When NbS₂Cl₂ (C2/m) (structure from r2SCAN with the rVV10 vdW correction) is calculated with r2SCAN with spin-orbit coupling, the theoretical least direct gap is 1.65 eV.
When alpha-SnSe is calculated with RPBE, the elastic constant C33 is 13.8 GPa, the elastic constant C44 is 17.8 GPa and the elastic constant C66 is 5.4 GPa.
We ran PET-OMATPES (a learned potential that was trained on r2SCAN), at its own relaxed structure and not DFT's on Rh₂TiSn (I4/mmm) and found that its volume is 15.6 Å³/atom.
When CsErZnTe₃ (Cmcm) (structure from r2SCAN with the rVV10 vdW correction) is calculated with G₀W₀@r2SCAN (remark: 4f levels left out), the theoretical least direct gap is 2.74 eV. In the lab, CsErZnTe3 (Cmcm) shows a band gap of 2.12 eV (approximate value).
We ran r2SCANh on SrMgSnSe₄ (Fdd2) and found that its lattice constant a is 21.943 Å, its lattice constant b is 22.105 Å and its lattice constant c is 13.468 Å. Measurements on it find a = 21.76, b = 21.858, c = 13.406 Å (293 K, diffraction, on the paper's own axes).
When K2NiF4-type Sr₂TiO₄ (using the r²SCAN-relaxed structure) is calculated with LAK, the theoretical band gap is 2.57 eV. In experiments on it, the optical gap is 3.46 eV (from a Tauc plot for an indirect gap, at an unstated temperature, by diffuse reflectance, on a powder).
When Y₃Sc₂Al₃O₁₂ (Ia3̄d) is calculated with RPBE, the volume is 12.3 Å³/atom. In experiments on it, the volume is 11.55 Å³/atom (diffraction).
When TlBiS₂ (R3̄m) is calculated with r2SCAN meta-GGA, the formation energy is -0.49 eV/atom.
When MnNb2O6 (Pbcn) is calculated with DFT-LDA, the theoretical band gap is 0.89 eV.
When HgSO4 (Pmn21) is calculated with r2SCAN, corrected for spin-orbit coupling, the formation energy is -1.13 eV/atom. When HgSO4 (Pmn21) is measured, the formation enthalpy is -704.2 kJ/mol (orthorhombic, 298 K).
We ran B3LYP on Cs2ZnGe3S8 (P21/c) (remark: it relaxed far from the starting structure) and found that its lattice constant a is 7.449 Å, its lattice constant b is 17.447 Å, its lattice constant c is 16.283 Å and its cell angle β is 120.02 degrees.
We ran AM05 on Cs2ZnGe3Se8 (P212121) (remark: it relaxed far from the starting structure) and found that its formation energy is -0.65 eV/atom.
We ran r2SCAN meta-GGA on monoclinic Ga₂O₃ and found that its bulk modulus is 182 GPa. Experiment gives it a bulk modulus of 202 GPa (β).
When CsCdInTe₃ (C2/c) is calculated with RPBE, the lattice constant a is 13.148 Å, the lattice constant b is 13.148 Å, the lattice constant c is 25.490 Å and the cell angle β is 97.41 degrees.
We ran BLYP on Be (P6₃/mmc) (remark: the same as without the splitting, since it has no polar mode) and found that its highest phonon at Γ with LO-TO splitting is 647 cm⁻¹.
When BiSeI (Pnma) is calculated with revPBE+D3, the volume is 30.9 Å³/atom. In the lab, BiSeI (Pnma) shows a volume of 32.34 Å³/atom (293 K, diffraction).
We ran B3LYP on TaFe2 (P63/mmc) and found that its spin moment of Ta is 0.42 μB and its spin moment of Fe is 2.88 μB.
We ran r2SCAN+rVV10 on barite (BaSO₄) and found that its bulk modulus is 63 GPa. Experiment gives BaSO4 (Pnma) a bulk modulus of 55 GPa (barite, single crystal, 298 K, adiabatic).
We ran BEEF-vdW on NaNO2 (Imm2) and found that its formation energy is -0.91 eV/atom. In experiments on NaNO2 (Imm2), the formation enthalpy is -358.7 kJ/mol (298 K).
When thenardite-type Cd₂SiO₄ is calculated with HSE06 hybrid DFT, the elastic constant C33 is 285 GPa, the elastic constant C44 is 25.3 GPa and the elastic constant C66 is 40.3 GPa.
We ran HSEsol on rock-salt MgO and found that its TO phonon at Γ is 409 cm⁻¹. Experiment gives it a zone-centre TO phonon of 398 cm⁻¹ (table mostly at 300 K).
When InBr3 (C2/m) is calculated with DFT (PBE), the lattice constant a is 6.932 Å, the lattice constant b is 12.003 Å, the lattice constant c is 7.580 Å and the cell angle β is 106.61 degrees. Experiment gives it a = 6.646, b = 11.641, c = 6.633 Å (diffraction, on the paper's own axes).
We ran HSE06+D3 on Sr₂CuO₂Cl₂ (I4/mmm) and found that its theoretical least direct gap is 3.60 eV.
When RbSc(SeO₃)₂ (P6₃mc) is calculated with RPBE, the formation energy is -1.61 eV/atom.